When CoGePd3Si3 (Pm, #6) (+2% biaxial strain in the (001) plane) is calculated with LDA, the mean density of states in a window of roughly ±0.2 eV centred on EF is 0.282 states/eV per atom, the E(ε) − E(0) is 8.305 meV atom⁻¹ and the average in-plane stress (tensile positive) is 4.765 GPa.

We ran PBEsol on CoFe7 (P2/m, #10) (+1.6% biaxial strain in the (100) plane) and found that its mean density of states in a window of roughly ±0.2 eV centred on EF is 0.708 states/eV per atom, its spin polarisation of the electronic states near the Fermi level is 5.61 % and its largest atomic spin magnetic moment is 2.541 μB.

When SnSiGe2 (P-4m2) is calculated with r2SCAN+SOC (remark: doubtful), the mean density of states in a window of roughly ±0.2 eV centred on EF is 0.011 states/eV per atom.

When Cr3GaO (Pm-3m, #221) is calculated with SCAN, the mean density of states in a window of roughly ±0.2 eV centred on EF is 0.681 states/eV per atom.

We ran r2SCAN on hcp Ni (P63/mmc) and found that its mean density of states in a window of roughly ±0.2 eV centred on EF is 1.709 states/eV per atom, its avg. Fermi velocity vF is 2.495 10⁵ m/s, its spin polarisation of the electronic states near the Fermi level is -83.08 % and its largest atomic spin magnetic moment is 0.845 μB. In the lab, Ni (Fm-3m) shows an ordered moment of 0.62 μB (for Ni, neutron scattering).

We ran PBEsol on Ni3Cu4 (I4/mmm) (at 8 GPa) and found that its mean density of states in a window of roughly ±0.2 eV centred on EF is 0.866 states/eV per atom, its spin polarisation of the electronic states near the Fermi level is -38.98 % and its largest atomic spin magnetic moment is 0.373 μB.

We ran rSCAN on Hg2LiSi2 (P4/mbm, #127) and found that its mean density of states in a window of roughly ±0.2 eV centred on EF is 0.366 states/eV per atom.

When BiSbV6 (P-6m2, #187) (+3% biaxial strain in the (11-20) plane) is calculated with PBE, the mean density of states in a window of roughly ±0.2 eV centred on EF is 0.830 states/eV per atom, the E(ε) − E(0) is 18.73 meV atom⁻¹ and the average in-plane stress (tensile positive) is 6.521 GPa.

We ran r2SCAN+D3(BJ)-ATM on AlCl2Pd3Zr2 (I-4m2, #119) and found that its mean density of states in a window of roughly ±0.2 eV centred on EF is 0.466 states/eV per atom.

When hafnium monosilicide (HfSi) (Cmmm, #65) is calculated with PBEsol+SOC, the mean density of states in a window of roughly ±0.2 eV centred on EF is 0.387 states/eV per atom.

We ran LDA on LaIr3Si2 (P6/mmm) (at 2.5 GPa) and found that its mean density of states in a window of roughly ±0.2 eV centred on EF is 0.245 states/eV per atom.

When Fe2CoPd2Ni (Amm2) (+1.5% uniaxial strain along [010]) is calculated with PBE, the mean density of states in a window of roughly ±0.2 eV centred on EF is 0.819 states/eV per atom, the spin polarisation of the electronic states near the Fermi level is -66.60 %, the largest atomic spin magnetic moment is 2.961 μB, the E(ε) − E(0) is 1.071 meV atom⁻¹ and the σ_uniaxial (tensile > 0) is 1.780 GPa.

We ran WC on NiCuIn4 (I422) (on the lattice of AgCuIn4) (remark: doubtful: the k-mesh, or the interpolation on it, may be too coarse) and found that its mean density of states in a window of roughly ±0.2 eV centred on EF is 0.510 states/eV per atom.

We ran rev-vdW-DF2 on FeB-type titanium monosilicide (Pnma, #62) and found that its mean density of states in a window of roughly ±0.2 eV centred on EF is 0.315 states/eV per atom.

We ran PBEsol on CSi7 (P-43m, #215) and found that its mean density of states in a window of roughly ±0.2 eV centred on EF is 0.067 states/eV per atom, its Hill shear modulus is 70.05 GPa, its E_Hill is 173.4 GPa, its elastic stiffness constant C11 is 180.7 GPa, its elastic stiffness constant C12 is 74.90 GPa and its elastic stiffness constant C44 is 84.52 GPa.

We ran vdW-DF-C09 on Co2IrNi (Pmm2, #25) and found that its mean density of states in a window of roughly ±0.2 eV centred on EF is 1.161 states/eV per atom, its avg. Fermi velocity vF is 2.474 10⁵ m/s, its spin polarisation of the electronic states near the Fermi level is -21.52 % and its largest atomic spin magnetic moment is 1.745 μB.

When Ge2SiC (P-4m2) (-2% biaxial strain in the (100) plane) is calculated with LAK, the mean density of states in a window of roughly ±0.2 eV centred on EF is 0.023 states/eV per atom, the E(ε) − E(0) is 11.43 meV atom⁻¹ and the average in-plane stress (tensile positive) is -5.694 GPa.

When TcN (Pm-3m) is calculated with PBEsol, the mean density of states in a window of roughly ±0.2 eV centred on EF is 0.637 states/eV per atom.

We ran PBEsol on In2O (Pn-3m) (at 2 GPa) and found that its mean density of states in a window of roughly ±0.2 eV centred on EF is 0.489 states/eV per atom.

When S2Se2SnZr (P2/m, #10) (+3% biaxial strain in the (100) plane, other dimensions held) is calculated with optB88-vdW (remark: doubtful: the average over energy may be far from the value at the Fermi level itself, and can even change the other way), the mean density of states in a window of roughly ±0.2 eV centred on EF is 0.227 states/eV per atom.

When Ga2SSe2 (P3m1, #156) (at 3 GPa) is calculated with PBE+D3(BJ), the mean density of states in a window of roughly ±0.2 eV centred on EF is 0.265 states/eV per atom.

When MoSi2Ti (P21/m, #11) (-3.6% uniaxial strain along [001]) is calculated with WC, the mean density of states in a window of roughly ±0.2 eV centred on EF is 0.433 states/eV per atom.

We ran PBEsol on Cs2HgGeCl6 (Amm2) and found that its mean density of states in a window of roughly ±0.2 eV centred on EF is 0.050 states/eV per atom.

When Pb3Si5 (Pmm2, #25) is calculated with PBE, the mean density of states in a window of roughly ±0.2 eV centred on EF is 0.230 states/eV per atom.